{"compound": "orthorhombic MgTi2O5", "space_group": "Cmc2_1", "method": "GFN1-xTB (tight binding)", "V/N [A^3/atom]": 10, "experimental value": "MgTi2O5 (Cmcm): volume 11.37 Å³/atom (diffraction)"}